Computed values

## cuprite red copper oxide
PET-OMAD-S (machine-learned potential) results
volume: 13 Å³ per atom
experiment: volume 12.97 Å³/atom (diffraction)

## Sn3PbSe2Te2 (I4/mmm), +3% biaxial strain in the (001) plane
PBE+SOC results
energy relative to the unstrained cell: 18.68 meV/atom
mean in-plane stress, positive in tension: 2.977 GPa

## ordered PbHf0.5Ti0.5O3 (P4mm)
rSCAN results
formation energy: -2.8 eV per atom

## Ni (nickel) (Fm-3m)
GGA-PBE results
elastic Debye temperature: 490.5 K
experiment: Debye temperature 440 K (calorimetric)

## BaSc2HfO6 (R32)
GGA-PBE results
volume: 14 Å³ per atom

## CaLa2SnO6 (P21/c)
MACE-MPA-0 (machine-learned potential) results
bulk modulus: 124 GPa

## ordered Cd0.5Zn0.5Cl2, nanosheet
GGA-PBE results
electron affinity: 3.9 eV

## BeCe2As2Te (P-6m2), at 3 GPa
RPBE+D3 results
net magnetic moment: 0.3 μB per atom

## TiMoN (R3m)
SevenNet-0 (machine-learned potential) results
shear modulus (Hill average): 115.6 GPa
Young's modulus (Hill average): 302.0 GPa
elastic constant C11: 438.2 GPa
elastic constant C12: 186.5 GPa
elastic constant C13: 153.3 GPa
elastic constant C33: 483.1 GPa

## B3 aluminum monophosphide, on the lattice of GaP
PBE+SOC results
calculated smallest direct gap: 3.082 eV
experiment: unstrained AlP (F-43m): smallest direct gap 3.62 eV

## rock-salt potassium bromide
GGA-PBEsol results
mean electronic relative permittivity: 2.614
long-wavelength refractive index (mean over directions): 1.617
birefringence (extraordinary less ordinary index): 0.000
experiment: electronic permittivity 2.35 (290 K), refractive index 1.56 (at 587.6 nm, 295 K)

## Pb4S3Se (Cmmm), +3% biaxial strain in the (001) plane
PET-OMat-S (machine-learned potential) results
remark: without LO-TO splitting
highest zone-center phonon frequency: 208 cm⁻¹

## InGa2P3 (Imm2)
HSE06@PBE results
calculated band gap: 2.1 eV

## GeC3O8 (C2)
DFT-LDA results
hole mass (harmonic mean over directions): 2.021 m_e

## V2WMoTe8 (Pmm2), +1.5% biaxial strain in the (010) plane
rev-vdW-DF2 results
longest distance from Te to its first shell of neighbours: 2.752 Å
strain normal to the (010) plane: -0.840 %

## rock-salt ZrC (Fm-3m)
GGA-PBE results
volume: 13 Å³ per atom
experiment: volume 12.98 Å³/atom (298 K, diffraction)